Simulation summary

Ga5Al2P3Sb4 (space group R3m) | DFT-r2SCAN | atomic volume: 25.1 Å³/atom
monoclinic BaAg2GeSe3S (space group Cm, no. 8), -0.75% biaxial strain parallel to (010) | DFT-r2SCAN | atomic volume: 25.9 Å³/atom
Al7NSb6 (space group I-4m2) | DFT-r2SCAN | atomic volume: 25.7 Å³/atom
trigonal Ga4NAs3 (space group P3m1, no. 156) | GFN1-xTB (tight binding) | atomic volume: 21.2 Å³/atom
chalcopyrite CdSnP2, -1% biaxial strain parallel to (100) | PET-OMat-S (machine-learned potential) | atomic volume: 26.0 Å³/atom
hexagonal Ti2AgAl3 intermetallic (space group P63/mmc, no. 194) | DFT-PBEsol | atomic volume: 15.9 Å³/atom
Cr2Pd3Pt5 (space group Pm), spins alternating (001) planes | DFT-r2SCAN | atomic volume: 14.9 Å³/atom
V6Cr2Mo3In (space group Immm), at 6 GPa | DFT-HSE06 | atomic volume: 13.5 Å³/atom
V3FeAl2C2 (space group P3m1), +1% biaxial strain in the (0001) plane | DFT-r2SCAN | atomic volume: 11.7 Å³/atom
hexagonal calcium fluoride (CaF2) (space group P63/mmc, no. 194), P = 12 GPa | DFT-r2SCAN | atomic volume: 10.7 Å³/atom; vs measured: CaF2 (Fm-3m) at ambient pressure: volume = 13.59 Å³/atom (diffraction)
rhombohedral lithium iridium sodium oxide (LiIr2NaO6) (space group R3, no. 146) | MACE-MPA-0 (machine-learned potential) | atomic volume: 10.7 Å³/atom
trigonal Ti3TaSn2 intermetallic (space group P-3m1, no. 164) | DFT-r2SCAN | atomic volume: 18.2 Å³/atom
CsCl-type ScAs (space group Pm-3m, no. 221) | PET-OMat-S (machine-learned potential) | atomic volume: 19.6 Å³/atom; vs measured: ScAs (Fm-3m): volume = 20.39 Å³/atom (diffraction)
Ta3PdAu2Zn6 (space group Cmmm) | PET-OMat-S (machine-learned potential) | atomic volume: 15.9 Å³/atom
monoclinic Cs2PuO2F4 (space group C2/m, no. 12) | DFT-PBEsol | atomic volume: 19.8 Å³/atom
tetragonal Ir8Ni intermetallic (space group I4/mmm, no. 139), +2% biaxial strain parallel to (110) | DFT (LDA) | atomic volume: 13.7 Å³/atom
rhombohedral ScSiSe3 (space group R-3, no. 148), +3% biaxial strain parallel to (0001) | PET-MAD-S 1.6+D3(BJ) (machine-learned potential) | atomic volume: 25.2 Å³/atom
tetragonal sodium tin molybdenum nitride (Na2SnMoN4) (space group I-4, no. 82) | PET-OMat-S (machine-learned potential) | atomic volume: 15.8 Å³/atom
Mg3Hg4Se2Te5 (space group R3m), -0.8% uniaxial strain along [0001] | DFT-PBEsol | atomic volume: 31.9 Å³/atom
orthorhombic Ga4Al3P4As3 (space group Imm2, no. 44) | DFT-r2SCAN | atomic volume: 21.4 Å³/atom
rhombohedral Fe4CoIn2 intermetallic (space group R-3m, no. 166), +0.75% uniaxial strain parallel to [0001] | PET-OMat-S (machine-learned potential) | atomic volume: 14.1 Å³/atom
monoclinic CaGe2O5, -1.2% biaxial strain parallel to (100) | DFT-PBEsol | atomic volume: 11.2 Å³/atom; vs measured: unstrained CaGe2O5 (P1): volume = 11.28 Å³/atom (diffraction)
rhombohedral ruthenium cobalt nickel silicide (RuCo2Ni2Si10) (space group R3m, no. 160), +2.4% uniaxial strain parallel to [0001] | DFT-PBEsol | atomic volume: 13.2 Å³/atom
orthorhombic indium niobium oxide (InNbO4) (space group P21212, no. 18) | DFT-PBEsol | atomic volume: 12.1 Å³/atom; vs measured: InNbO4 (P2/c): volume = 11.96 Å³/atom (diffraction)
AsSeO (space group I4/mmm) | MACE-MPA-0 (machine-learned potential) | atomic volume: 17.0 Å³/atom
hexagonal niobium tin oxide (Nb3SnO6) (space group P6322, no. 182) | DFT-r2SCAN | atomic volume: 14.1 Å³/atom
rhombohedral MgY2Ni9 intermetallic (space group R3m, no. 160), -1.5% biaxial strain parallel to (10-10) | DFT-r2SCAN (remark: doubtful) | atomic volume: 13.4 Å³/atom
trigonal lithium silver fluoride (Li2AgF3) (space group P-3m1, no. 164) | PBEsol0 | atomic volume: 9.7 Å³/atom
tetragonal cerium cobalt nickel phosphide (CeCoNiP2) (space group P4/nmm, no. 129) | DFT-PBEsol | atomic volume: 14.1 Å³/atom
cubic TiTcPdAl intermetallic (space group F-43m, no. 216) | vdW-DF2 | atomic volume: 15.8 Å³/atom
Cu3Au-type TiPt3, -1% uniaxial strain parallel to [001] | DFT-PBEsol | atomic volume: 14.8 Å³/atom; vs measured: unstrained TiPt3 (Pm-3m): volume = 14.80 Å³/atom (diffraction)
antiperovskite Fe3CuN | PET-OMat-S (machine-learned potential) | atomic volume: 10.9 Å³/atom